Computed values

1. Mn7Pd9 (I4/mmm): r2SCAN bulk modulus 146 GPa
2. AgMn2AlTe4 (I-4): r²SCAN+rVV10 bulk modulus 46 GPa
3. NaFeSe2 (Fddd): r2SCAN bulk modulus 23 GPa
4. In7Pa3O18 (P-1): r2SCAN bulk modulus 158 GPa
5. MnCo3Ga4 (P4/mmm): r2SCAN bulk modulus 147 GPa
6. PrCoIn2 (Cmmm): r2SCAN bulk modulus 67 GPa
7. TiRh4Al3 (P4/mmm): r2SCAN bulk modulus 213 GPa
8. Rh5Pt (Cmmm): r2SCAN bulk modulus 281 GPa
9. Li2GeIrO6 (P2221): r2SCAN bulk modulus 130 GPa
10. InGeRuO6 (P-31c): r2SCAN bulk modulus 187 GPa
11. monoclinic ZrO2 (P21/c): r2SCAN bulk modulus 189 GPa [experiment: bulk modulus = 159 GPa (powder, 298 K, synchrotron X-ray diffraction under hydrostatic pressure)]
12. Na6Mn3Si2O10 (P1): r²SCAN+U bulk modulus 51 GPa
13. 2H-WS2 (P63/mmc): r²SCAN+D4 bulk modulus 58 GPa [experiment: bulk modulus = 61 GPa]
14. magnesium selenide (Pnma): r2SCAN bulk modulus 25 GPa [experiment: MgSe (Fm-3m): bulk modulus = 62.8 GPa (powder, energy-dispersive X-ray diffraction under pressure)]
15. PbBi2MgO8 (P-1): r2SCAN bulk modulus 135 GPa
16. AgMn4AsTe3 (Pmm2): r²SCAN+rVV10 bulk modulus 29 GPa
17. MnFe5 (F-43m): r2SCAN bulk modulus 183 GPa
18. CoSbO4 (P2/c): r²SCAN+U bulk modulus 226 GPa
19. Co5Si3 (P63/mcm): r2SCAN bulk modulus 197 GPa
20. Fe8Ti3O18 (C2/m): r²SCAN+U bulk modulus 138 GPa
21. NaZnIn3Bi4 (P-43m): r²SCAN+rVV10 bulk modulus 38 GPa
22. tellurium dioxide (P21/c): r²SCAN+D4 bulk modulus 127 GPa [experiment: TeO2 (tetragonal, P41212): bulk modulus = 43.73 GPa (298 K, adiabatic, Hill average from single-crystal constants, ultrasonic pulse)]
23. Mg2(CH2O2N)(BO3) (C2): r²SCAN+rVV10 bulk modulus 33 GPa
24. Zn11Fe2O14 (R3m): r²SCAN+U bulk modulus 158 GPa